First-principles data

Within r2SCAN50, Ca3GeO (Imma) (+2.25% uniaxial strain along [010], other dimensions held) is found to have a computed lowest direct bandgap of 2.352 eV. In the lab, unstrained Ca3GeO (Imma) shows a band gap of 0.8 eV (powder, diffuse reflectance).
tetragonal Mg7MnO8 (P4/mmm, No. 123) (uniaxially strained by -0.5% along [110]) was studied in PBEsol+DMFT, where its maximum long-time d-shell magnetic moment in the paramagnetic phase equals 4.815 μB and its max. d-shell μ_inst equals 4.833 μB.
Mg2V2O7 (P-1) (+0.5% uniaxial strain along [010]) was studied in HSE06, where its computed VBM–CBM gap equals 4.57 eV.
Within rev-vdW-DF2, tetragonal MnPt4Zn (P4/mmm, No. 123) (remark: not the ground state) is found to have a total magnetic moment per atom of 0.66 Bohr magnetons per atom.